r²SCAN+rVV10 shifted to the HSE06 gap gives CsY2InSe4 (space group #187) a long-wavelength refractive index of 2.57, an ion-clamped dielectric constant of 6.61, a n(589 nm) of 2.82, a static electronic birefringence of 0.051, a refractive-index anisotropy at 589 nm of 0.088 and a direct optical absorption onset E_onset at 1 μm⁻¹ of 2.64 eV.
DFT (r2SCAN) predicts that Ba4Au2N (space group #11) has a resistivity–mean free path product along the worst axis of 91.2 ×10⁻¹⁶ Ω m².
DFT (r2SCAN) predicts that Sr4Ce3NpN8 (space group R-3m) has an electron mass m* in the basal (ab) plane of 3.7 mₑ and an electron effective mass along the c axis of 3.7 mₑ.
DFT (r2SCAN) predicts that Sr2NpO4 (space group #55) has a hole effective mass along the c axis of 4.5 mₑ and a hole eff. mass (a direction) of 22 mₑ.
DFT (r2SCAN) gives MoCr (space group #221) a net spin moment of 0.10 Bohr magnetons per atom.
r²SCAN+U predicts that Mn5O8 (space group #12) has an elastic constant C46 of 6.2 GPa.
r²SCAN+rVV10 gives SnSeS (space group #31) a hole DOS effective mass of 1.7 mₑ, an effective valence band density of states (300 K) of 5.7e+19 cm⁻³ and an energy separation between the two highest valence bands of 0.11 eV.
DFT (r2SCAN) gives CuAl7 (space group #225) (remark: metallic, and in good metals electrons carry most of the heat) an electronic thermal conductivity LσT at 300 K (Wiedemann–Franz) of 120 W m⁻¹ K⁻¹, a K/G of 1.88, a compressional wave velocity of 7.04 km s⁻¹, a transverse sound velocity of 3.93 km s⁻¹, an average speed of sound of 4.37 km s⁻¹, a Debye temperature of 525 K and a minimum lattice contribution to the thermal conductivity of 1.3 W m⁻¹ K⁻¹.
DFT (r2SCAN) gives NbPd6Al (space group #123) an interband contribution to ε_2 at 0.5 eV of 11, an interband contribution to ε_2 at 0.75 eV of 26, an interband contribution to ε_2 at 1 eV of 55, an interband contribution to ε_2 at 1.25 eV of 52, an interband contribution to ε_2 at 1.5 eV of 44 and an interband contribution to ε_2 at 2 eV of 36.
r²SCAN+rVV10 predicts that Tl3Ac2NpSe6 (space group C2/m) has an average volume per atom of 32.6 Å^3/atom.
DFT (r2SCAN) predicts that Zr3Mn2Ni (space group P4/mmm) (remark: metallic, and in good metals electrons carry most of the heat) has a K/G of 2.07, a compressional wave velocity of 4.87 km s⁻¹, a transverse sound velocity of 2.64 km s⁻¹, an average speed of sound of 2.95 km s⁻¹, a Debye temperature of 335 K and a minimum lattice contribution to the thermal conductivity of 0.82 W m⁻¹ K⁻¹.
r²SCAN+rVV10 predicts that NaAg2IrCl8 (space group #10) has a D(E_F) of 0.54 per eV per atom.
r²SCAN+U gives CoMn3(PO4)4 (space group #6) a volume dependence of the magnetic moment, ∂ln m/∂ln V of 0.17 and an incompressibility K of 55.5 GPa.
DFT (r2SCAN) gives SrCaRh2In4 (space group #38) a V_zz at the Sr nucleus of 5.03 ×10²¹ V/m², an EFG asymmetry parameter η at the Sr site of 0.83, an absolute value of the nuclear quadrupole coupling constant of strontium of 37.1 MHz, a highest-frequency Sr NQR line of 5.82 MHz, a V_zz at the Ca nucleus of -2.97 ×10²¹ V/m² and an EFG asymmetry parameter η at the Ca site of 0.85.
DFT (r2SCAN) gives LaBiO2S (space group #11) an energy separation between the two highest valence bands of 0.13 eV.
r²SCAN+U+rVV10 gives Co2RhCl8 (space group #12) a first-neighbor distance r(Rh–Cl) of 2.31 angstrom and a first-neighbor distance r(Co–Cl) of 2.36 angstrom.
DFT (r2SCAN) predicts that RbNi(CN)2Br (space group #139) has a band gap pressure coefficient of -117 meV/GPa, a calculated V(dE_g/dV) of 2.98 eV, a calculated direct band gap deformation potential ∂E_g,dir/∂ln V of 2.19 eV, a volume dependence of the magnetic moment, ∂ln m/∂ln V of 0.08 and an incompressibility K of 25.5 GPa.
DFT (r2SCAN) predicts that CrRu3P2 (space group Pmc21) has a net spin moment of 0.00 Bohr magnetons per atom.
DFT (r2SCAN) predicts that TiMnCu4Al2 (space group #123) has a volume dependence of the magnetic moment, ∂ln m/∂ln V of 0.35 and an incompressibility K of 138 GPa.
DFT (r2SCAN) predicts that Pd2Pt3Cu3 (space group C2/m) has an optical dielectric constant (real part, 633 nm) of -13 and an imaginary part of the dielectric constant at a wavelength of 633 nm of 23.
DFT (r2SCAN) predicts that La2AgAl4Ge3 (space group #115) has a V_zz at the La nucleus of -3.83 ×10²¹ V/m², an EFG asymmetry parameter η at the La site of 0.29, an absolute value of the nuclear quadrupole coupling constant of lanthanum of 19.1 MHz, a highest-frequency La NQR line of 4.05 MHz, a V_zz at the Ag nucleus of -9.41 ×10²¹ V/m² and an EFG asymmetry parameter η at the Ag site of 0.00.
DFT (r2SCAN) gives Zr2Te (space group #12) an average QTAIM charge of Zr of 0.68 e and an average QTAIM charge of Te of -1.36 e.
r²SCAN+rVV10 predicts that (NH4)3Ta2(NH)3Cl7 (space group Cmcm) has an energy above the ground-state hull of 95 meV/atom, an atomization energy per atom of 3.80 eV per atom, a ρ_calc of 2.95 g cm⁻³ and an E_form (SOC) of -0.807 eV per atom.
Experimentally, GeO2 (rutile, P42/mnm) has a band gap of 4.68 eV (10 K, optical absorption) and an optical gap of 5.35 eV (direct-allowed transition). hybrid DFT (HSE06) predicts that α-PbO2-type GeO2 (space group Pbcn) has a calculated minimum direct band gap of 3.98 eV and a calculated energy gap including spin-orbit interaction of 3.98 eV.